Task: estimate the r²SCAN result for Ac2O3 (space group No. 63).
Answer: atomic volume 18.4 A^3/atom
Experiment gives Ac2O3 (P-3m1) a volume of 18.16 Å³/atom (diffraction).

Q: What does LDA give for Ta2ReRh (space group No. 225)?
A: The atomic volume is 15.5 A^3/atom.

Task: estimate the r²SCAN result for K4NaLiP18 (space group No. 1).
Answer: atomic volume 26.3 A^3/atom

Task: estimate the r²SCAN result for K3BSe3 (space group No. 176).
Answer: atomic volume 33.4 A^3/atom

Q: What does PBEsol give for MoTc2Ga (space group No. 225)?
A: The atomic volume is 14.3 A^3/atom.

Task: estimate the r²SCAN result for Sr3WO6 (space group No. 14).
Answer: atomic volume 14.8 A^3/atom

Task: estimate the r2SCAN+rVV10 result for InTe2 (space group No. 164).
Answer: atomic volume 30.2 A^3/atom

Q: What does PBEsol give for MgPdSn (space group F-43m)?
A: The atomic volume is 20.6 A^3/atom.

Q: What does r2SCAN+rVV10 give for In3W2Se7 (space group No. 174)?
A: The atomic volume is 25.6 A^3/atom.

Q: What does HSE06 give for SiS2 (space group I-42d)?
A: The atomic volume is 25.5 A^3/atom.
As measured, SiS2 (Ibam) has a volume of 24.96 Å³/atom (diffraction).

Q: What does r²SCAN give for Sr2Pr3Nb3O14 (space group No. 5)?
A: The atomic volume is 14.4 A^3/atom.

Q: What does r²SCAN give for Ta6WMo5N8 (space group No. 25)?
A: The atomic volume is 11.6 A^3/atom.

Q: What does r²SCAN give for O3-NaRhO2?
A: The atomic volume is 10.7 A^3/atom.
Experiment gives it a volume of 10.75 Å³/atom (diffraction).

Task: estimate the r2SCANh result for Sc4Sb4SeS11 (space group No. 1).
Answer: atomic volume 22.9 A^3/atom

Q: What does r²SCAN give for Sn6SiO8 (space group F-43m)?
A: The atomic volume is 18.5 A^3/atom.
Measurements on Sn6SiO8 (P63mc) find a volume of 18.77 Å³/atom (diffraction).

Task: estimate the r²SCAN result for Zr3O4 (space group P-4m2).
Answer: atomic volume 11.8 A^3/atom

Task: estimate the r2SCAN+rVV10 result for Cd3Ge2Te3Se2 (space group No. 160).
Answer: atomic volume 29.0 A^3/atom

Q: What does r²SCAN give for Sc2PS (space group No. 166)?
A: The atomic volume is 18.3 A^3/atom.

Task: estimate the r²SCAN result for BaAg2O2 (space group I41/amd).
Answer: atomic volume 18.6 A^3/atom

Q: What does r²SCAN give for CaMg5Ta2O2N6 (space group No. 6)?
A: The atomic volume is 10.6 A^3/atom.

Task: estimate the HSE06+D3 result for Tl2Te (space group No. 166).
Answer: atomic volume 34.8 A^3/atom
In the lab, Tl2Te (C2/c) shows a volume of 32.68 Å³/atom (293 K, diffraction).

Task: estimate the r2SCAN+U result for W4O7 (space group No. 227).
Answer: atomic volume 11.0 A^3/atom

Q: What does HSE06+D3 give for galena (PbS) (space group Fm-3m)?
A: The atomic volume is 25.3 A^3/atom.
Experimentally, PbS (Fm-3m) has a volume of 26.15 Å³/atom (diffraction).

Task: estimate the r²SCAN result for TiPtGa (space group No. 194).
Answer: atomic volume 15.3 A^3/atom

Q: What does revTPSS give for Mn2TiAl (space group No. 225)?
A: The atomic volume is 12.8 A^3/atom.

Q: What does r²SCAN give for Cu2AgSnP7 (space group No. 11)?
A: The atomic volume is 18.4 A^3/atom.

Q: What does r²SCAN give for Zr3BeB5 (space group No. 155)?
A: The atomic volume is 10.7 A^3/atom.

Q: What does r²SCAN give for MgCdSb2 (space group No. 19)?
A: The atomic volume is 29.0 A^3/atom.

Q: What does r²SCAN give for SmGaSb2 (space group No. 20)?
A: The atomic volume is 26.2 A^3/atom.
In the lab, SmGaSb2 (C2221) shows a volume of 25.77 Å³/atom (295 K, diffraction).

Task: estimate the r²SCAN result for BaMn2OTe2 (space group No. 44).
Answer: atomic volume 28.1 A^3/atom

Task: estimate the r2SCAN+rVV10 result for bcc SF6 (space group Im-3m).
Answer: atomic volume 13.2 A^3/atom
Measurements on SF6 (C2/m) find a volume of 12.64 Å³/atom (diffraction).

Q: What does r2SCAN+rVV10 give for Tl6Ti2O6Se (space group No. 12)?
A: The atomic volume is 22.5 A^3/atom.